Simulation summary

monoclinic AlSb3S2Se4 (Cm, No. 8) was studied in PET-MAD-S 1.6 (machine-learned potential), where its lowest q = 0 optical phonon frequency ν_opt (minus sign if imaginary) equals -31.40 1/cm. rhombohedral Ta6C3N (R3, No. 146) was studied in r2SCAN+SOC, where its density of electronic states g(E) within roughly 0.2 eV on either side of the Fermi level equals 0.419 states/eV per atom. Within rVV10, V3S2 (I4/mmm) (at 1.5 GPa) is found to have a lowest q = 0 optical phonon frequency ν_opt (minus sign if imaginary) of 84.62 1/cm. Within DFT (r2SCAN), trigonal Ta2C (P-31m, No. 162) is found to have a density ρ of 15.01 g cm⁻³, an average distance from each atom to its closest neighbor of 2.179 Å, a length of lattice vector a of 5.404 Å, a c of 4.908 Å and a mean bond length at the Ta site for 3-fold coordination of 2.182 Å. Measurements on Ta2C (hexagonal) find a density of 15 g/cm³ (theoretical (fully dense)). Within PET-OMat-S (machine-learned potential), triclinic Ag4TeS7 (P1, No. 1) is found to have a Debye temperature from elastic constants of 163.4 K. Au2AgGa (I4/mmm) was studied in hybrid DFT (HSE06), where its calculated band-gap energy equals 0.00 eV. Within rVV10, rhombohedral SnGe2Sb2Te6 (R3m, No. 160) (at 4 GPa) is found to have an average volume per atom of 29.6 Å³ per atom. cubic Mg3ZnTe4 (P-43m, No. 215) was studied in DFT (r2SCAN), where its formation enthalpy equals -0.92 eV atom⁻¹. Within DFT-PBEsol, tetragonal Zr2NbAg (P4/mmm, No. 123) is found to have an electrical resistivity at 300 K of 39.3 μΩ·cm. SrRuO3 (I4/mcm) (-1% biaxial strain in the (110) plane) was studied in DFT-PBEsol, where its average volume per atom equals 11.7 Å³ per atom. Experimentally, unstrained SrRuO3 (Pnma) has a volume of 12.08 Å³/atom (diffraction). tetragonal TaRh2Zn (P4/mmm, No. 123) was studied in DFT-PBEsol, where its average volume per atom equals 14.4 Å³ per atom. Within DFT-PBEsol, tetragonal As3O4I (P4/mmm, No. 123) is found to have a density of electronic states g(E) within roughly 0.2 eV on either side of the Fermi level of 0.040 states/eV per atom. monoclinic Zn5S2SeTe2 (Cm, No. 8) was studied in DFT (r2SCAN), where its length of lattice vector a equals 13.47 Å, its b equals 4.064 Å, its c equals 9.916 Å, its density ρ equals 5.117 g cm⁻³, its average distance from each atom to its closest neighbor equals 2.412 Å and its β (conventional cell) equals 119.9 degrees. Within hybrid DFT (HSE06), monoclinic NaLi3Cu4S4 (C2/m, No. 12) is found to have an average volume per atom of 15.6 Å³ per atom. Ga2S2Te (I41md) (-0.75% biaxial strain in the (110) plane) was studied in DFT (r2SCAN), where its calculated band-gap energy equals 2.47 eV. Within GW (G₀W₀@HSE06), SnSi3 (R3m) (+1.6% biaxial strain in the (0001) plane, other dimensions held) is found to have a calculated minimum direct energy gap of 0.994 eV. tetragonal Zr4AgAl3 (I4/mmm, No. 139) was studied in PET-OMat-S (machine-learned potential), where its Voigt–Reuss–Hill shear modulus equals 34.71 GPa, its VRH Young's modulus equals 93.15 GPa, its elastic constant C11 equals 131.2 GPa, its elastic constant C12 equals 70.12 GPa, its elastic constant C13 equals 89.82 GPa and its elastic constant C33 equals 123.0 GPa. Within optB86b-vdW, WRu2Ni (P4/mmm) (-1% uniaxial strain along [001]) is found to have a calculated band-gap energy of 0.00 eV. monoclinic KBiO2 (C2/c, No. 15) (+3% biaxial strain in the (010) plane, other dimensions held) was studied in hybrid DFT (HSE06), where its calculated minimum direct energy gap equals 2.764 eV. Within DFT-PBEsol, TaAuNi2 (I4/mmm) (on the lattice of TaRhNi2) is found to have a magnetization M of 0.00 μB/atom. tetragonal MnZn2CoSe4 (P-42m, No. 111) was studied in AM05, where its magnetization M equals 0.94 μB/atom. Within PET-OMat-S (machine-learned potential), rhombohedral Cs4PI (R-3m, No. 166) is found to have a lowest q = 0 optical phonon frequency ν_opt (minus sign if imaginary) of 22.54 1/cm. Within DFT-PBEsol, tetragonal Cs2SiClBr5 (I4mm, No. 107) is found to have a Voigt–Reuss–Hill shear modulus of 6.10 GPa, a VRH Young's modulus of 15.41 GPa, an elastic constant C11 of 19.33 GPa, an elastic constant C12 of 4.72 GPa and an elastic constant C13 of 8.01 GPa. Within HISS, orthorhombic Fe2BiSbO8 (Immm, No. 71) (remark: not the ground state) is found to have a magnetization M of 0.83 μB/atom.